formula; symmetry; system; observed; theory; remark; result
Cd4SbB3O10; Cm; -; -; MACE-MPA-0 (machine-learned potential); -; V/N 12.8 A^3/atom
trigonal Se; -; -; highest zone-centre phonon 237 cm⁻¹ (Raman-active A1 mode); DFT-PBEsol; "doubtful: it relaxed to a cell whose proportions differ from the given one's by over 8%; without LO-TO splitting"; top zone-centre optical mode 202 cm-1
TaV3C4; Cmmm, No. 65; -; -; PET-OMAD-S (machine-learned potential); -; bulk elastic modulus 286 GPa
wurtzite InSb; -; (11-20) plane strained biaxially by -1%; -; DFT-PBE; -; minimum optical phonon frequency ω_min at the Γ point (imaginary modes negative) 27.77 cm-1
CuSn2ZnO4; P4/nmm, No. 129; -; -; PBE+D3(BJ); -; "mean density of states in a window of roughly ±0.4 eV centred on E_F 0.196 states/eV per atom; spin polarization near E_F -8.30 %"
BAlSb2; P-4m2, No. 115; -; -; PET-OMat-S (machine-learned potential); -; "elastic modulus C44 48.40 GPa; Voigt-Reuss-Hill Poisson ratio ν_VRH 0.266; calculated Vickers hardness (empirical relation) 5.660 GPa; speed of sound (longitudinal, polycrystalline) 4.925 km/s; transverse sound velocity v_t of the polycrystalline aggregate 2.783 km/s; elastic-constant Debye temperature T_D 318.9 K"
CuPt-ordered Ga0.5Al0.5As; R3m, No. 160; -; -; DFT-PBEsol; -; hole eff. mass (directional harmonic avg.) 0.175 m₀
Al3P3N8; P-6, No. 174; at the lattice parameters of Al3V3N8; -; DFT (LDA); -; "avg. NN distance r_NN 1.712 Å; mean P-site bond distance (CN = 4) 1.738 Å"